Crystal & Symmetry & System & Functional & Remark & Result & observed \\
\hline
YCu4Ga2 & I4/mmm & - & PET-OMat-S (machine-learned potential) & - & energy of formation -0.27 eV/atom & - \\
beryllium sulphide & #164 & - & B3PW91 & - & computed smallest direct gap 6.204 eV & - \\
Mg₂PtPd & #65 & - & DFT (LDA) & - & density of states within about 0.2 eV of the Fermi level 0.231 states/eV per atom; mean Fermi velocity 9.848 10⁵ m/s & - \\
Ba₂MgO₃ & #71 & - & DFT-PBEsol & - & mean electron mass 0.51 m_e & - \\
Mg₂Pd₃Ga & #164 & on the lattice of Mg2Pd3Sn & DFT-r2SCAN & - & density of states within about 0.2 eV of the Fermi level 0.392 states/eV per atom; Drude plasma energy (mean over directions) 7.004 eV; Drude plasma energy (in the basal plane) 7.097 eV; Drude plasma energy (along c) 6.814 eV; resistivity times mean free path, ρλ (mean over directions) 9.169 10⁻¹⁶ Ω m²; resistivity times mean free path, ρλ (in the basal plane) 8.888 10⁻¹⁶ Ω m² & - \\
BaLaAl₂Ge₂ & #164 & - & r²SCAN+D3(BJ) & - & density of states within about 0.2 eV of the Fermi level 0.399 states/eV per atom & - \\
TiTaNb₂Mo₄ & #166 & on the lattice of TiTaW2Mo4 & DFT-HSE06 & - & computed band gap 0.00 eV & - \\
CdAu2Ag6Zn3 & C2/m & - & HSE12s & - & density of states within about 0.4 eV of the Fermi level 0.230 states/eV per atom & - \\
8H-zinc(II) sulfide & - & -3.6% biaxial strain in the (10-10) plane & DFT-PBEsol & without LO-TO splitting & top optical phonon 360 cm-1 & unstrained ZnS (F-43m): highest zone-centre phonon 277.5 cm⁻¹ (16 K, Raman scattering) \\
Cd₂Fe₃Si & #166 & +1.6% biaxial strain in the (0001) plane & PBEsol+DMFT & - & computed band gap 0.00 eV & - \\
Mo4S3SeTe4 & P3m1 & - & rVV10 & - & energy of formation -0.32 eV/atom & - \\
BaSr₃Pt₄Ni₄ & #25 & - & vdW-DF2 & - & energy of formation -0.64 eV/atom & - \\